* niter (KNO3): revPBE+D3 calculated least direct gap 3.06 eV
* PbCu2O2 [C2/c], on the r2SCAN structure: r²SCANh calculated least direct gap 1.60 eV [measured: band gap = 1.7 eV (powder, optical measurement)]
* rock-salt CaO [Fm-3m]: PBE0 calculated least direct gap 6.48 eV [measured: smallest direct gap = 6.88 eV (NaCl structure, 2 K, at X)]
* epsilon-TeI4: HSE06+D3 calculated least direct gap 2.23 eV